Computed values

compound, symmetry, functional, volume [Å³/atom], experiment
zinc blende BP, "F-43m, No. 216", r2SCAN, 11.6, volume = 11.68 Å³/atom (diffraction)